Computed values

CHGNet 0.3.0 (machine-learned potential) gives ScBiO3 (space group R3c) (at a pressure of 5 GPa) a volume per atom of 13.3 Å^3/atom. Experiment gives ScBiO3 (C2) at ambient pressure a volume of 13.73 Å³/atom (diffraction).